First-principles data

compound; space group; case; method; atomic volume [Å³ per atom]; observed
C54 TiSi2; Fddd; -; PET-OMAD-S (machine-learned potential); 14; volume = 14.14 Å³/atom (diffraction)
alpha-B; R-3m; -0.8% biaxial strain in the (10-10) plane; PET-OMAD-S (machine-learned potential); 7; unstrained B (R-3m): volume = 7.32 Å³/atom (diffraction)
c-silicon; -; -; SCC-DFTB (tight binding); 20; volume = 20.02 Å³/atom (300 K, diffraction)
B2 LaZn; -; -; CHGNet 0.3.0 (machine-learned potential); 27; volume = 26.37 Å³/atom (diffraction)
TiW2; I4/mmm; -; PET-OMAD-S (machine-learned potential); 16; -
BaIn4; I4/mmm; -; RPBE; 33; -
antifluorite lithium sulfide; Fm-3m; P = 5 GPa; GGA-PBEsol; 14; Li2S (Fm-3m) at ambient pressure: volume = 15.62 Å³/atom (diffraction)
zincblende zinc selenide; -; -; GGA-PBEsol; 22; volume = 22.55 Å³/atom (diffraction)